We ran r2SCAN+U+rVV10 with independent particles and G0W0's gap, at long wavelengths on CdCl2-type nickel chloride (at the r2SCAN+U+rVV10 geometry) and found that its refractive index is 1.92 and its birefringence is 0.0687.
When C15 YIr2 (Fd-3m) is calculated with PET-MAD (a learned potential that was trained on r2SCAN), at its own relaxed structure and not DFT's, the V/N is 17.9 Å³ per atom. In experiments on it, the volume is 17.58 Å³/atom (diffraction).
When C15 Co2Zr is calculated with r2SCAN, the cell parameter a is 6.945 Å. As measured, it has a = 6.95 Å.
When corundum-type V2O3 (R-3c) is calculated with RPBE, the theoretical bandgap energy is 0.00 eV. Measurements on V2O3 (phase not stated) find a band gap of 0.66 eV (70 K).
We ran vdW-DF-cx on 2H-molybdenum diselenide and found that its cell parameter a is 3.281 Å and its cell parameter along the c axis is 12.918 Å. When it is measured, a = 3.292, c = 12.936 Å (X-ray diffraction).
We ran PBE0 on AlB2-type YB2 (P6/mmm) and found that its V/N is 12.0 Å³ per atom. In the lab, YB2 (P6/mmm) shows a volume of 11.98 Å³/atom (diffraction).
When wurtzite magnesium telluride is calculated with r2SCAN, the cell parameter a is 4.578 Å and the cell parameter along the c axis is 7.453 Å. When MgTe (P63mc) is measured, a = 4.53, c = 7.34 Å (wurtzite).
We ran PBEsol+U on ErFeO3 orthoferrite (remark: on the crystal relaxed again in that, with a U of 3.5 eV on Fe) and found that its ε∞ is 6.38.
We ran r2SCAN+D3 on fcc Ca (Fm-3m) and found that its cell parameter a is 5.526 Å. Measurements on it find a = 5.582 Å (fcc).
We ran rev-vdW-DF2 on MoPt2-type Pt2V (Immm) and found that its cell parameter a is 2.731 Å, its b is 3.798 Å and its cell parameter along the c axis is 8.377 Å. When it is measured, a = 2.724 Å (X-ray powder diffraction, on the paper's own axes).
We ran PBE+D3 on CaCu5-type LaNi5 (P6/mmm) and found that its elastic tensor component C33 is 286 GPa, its elastic tensor component C44 is 69.5 GPa and its elastic tensor component C66 is 54.2 GPa. When it is measured, the C33 is 230 GPa (hexagonal) and the C44 is 59.9 GPa (hexagonal).
When MnPb2O4 (P-42_1c) is calculated with r2SCANh, the theoretical Eg (direct) is 2.57 eV.
When terbium scandate (Pnma) is calculated with PBE0 (remark: 4f levels left out), the theoretical bandgap energy is 7.13 eV. Experiment gives TbScO3 (Pnma) an optical gap of 5.61 eV (extrapolated as a direct edge, at an unstated temperature, by spectroscopic ellipsometry, on a film).
When copper metaborate CuB2O4 is calculated with r2SCAN, the cohesive energy is 6.04 eV atom⁻¹.
When 1T-HfTe2 (P-3m1) is calculated with rev-vdW-DF2, the cell parameter a is 3.932 Å and the cell parameter along the c axis is 6.690 Å. Measurements on it find a = 3.95, c = 6.66 Å (hexagonal).
We ran r2SCAN0 on LuCd4O10B3 (Cm) and found that its cell parameter a is 7.876 Å, its b is 15.639 Å, its cell parameter along the c axis is 3.432 Å and its angle between the a and c axes is 99.80 degrees.